Calculated properties

formula	symmetry	case	experiment	theory	remark	result
VMo3	Fm-3m	-	-	HISS	-	density of states within about 0.4 eV of the Fermi level 0.389 states/eV per atom
Au13Ag3	Amm2	-	-	HSE06	doubtful	density of states within about 0.4 eV of the Fermi level 0.224 states/eV per atom
Ti2Si3	Fmmm	Sb-for-Si substitution (Sb_{Si}) (site 1 of 2), 1/18 substitution	-	HISS	-	density of states within about 0.4 eV of the Fermi level 0.275 states/eV per atom
Mn6BSi2	P-62m	-	-	LDA	-	density of states within about 0.4 eV of the Fermi level 1.035 states/eV per atom; spin polarisation near the Fermi level 40.75 %; largest spin moment on one atom 2.425 μB
Ti6IrGe2	P-62m	neutral O interstitial, 27-atom cell	-	r2SCAN	-	density of states within about 0.4 eV of the Fermi level 0.853 states/eV per atom
V4W5	I4/mmm	-	-	PBEsol	-	density of states within about 0.4 eV of the Fermi level 0.764 states/eV per atom; shear modulus (Hill average) 88.96 GPa; Young's modulus (Hill average) 240.2 GPa; elastic constant C11 431.8 GPa; elastic constant C12 184.4 GPa; elastic constant C13 184.2 GPa
Ba2Ag3In6	P31m	neutral In-site vacancy (V_{In}) (4-fold site), 33-atom simulation cell	-	HISS	-	density of states within about 0.4 eV of the Fermi level 0.423 states/eV per atom
Zr3MnAl3Si2	P-62m	neutral Mn antisite on the Si site (Mn_{Si}), 27-atom simulation cell	-	HISS	-	density of states within about 0.4 eV of the Fermi level 0.294 states/eV per atom
V3Mo2	R-3m	neutral vanadium antisite on the Mo site, 35-atom simulation cell	-	HSE06	-	density of states within about 0.4 eV of the Fermi level 0.766 states/eV per atom
1T-TaS2	-	Na-for-Ta substitution (Na_{Ta}), x_Na = 25%	-	PBEsol	-	density of states within about 0.4 eV of the Fermi level 0.321 states/eV per atom
Ba2Cu2SO3	Fmmm	-	-	HSE06	-	density of states within about 0.4 eV of the Fermi level 0.221 states/eV per atom; shear modulus (Hill average) 41.08 GPa; Young's modulus (Hill average) 105.9 GPa; highest zone-centre vibration of the computed cell 568.0 cm⁻¹; Poisson's ratio (Hill average) 0.289; longitudinal speed of sound in a polycrystal 4.936 km/s
full-Heusler MnCo2Ge	-	-	ordered moment = 3.25 μB (for Mn, XMCD)	HSEsol	-	density of states within about 0.4 eV of the Fermi level 0.363 states/eV per atom; spin polarisation near the Fermi level -6.60 %; largest spin moment on one atom 3.556 μB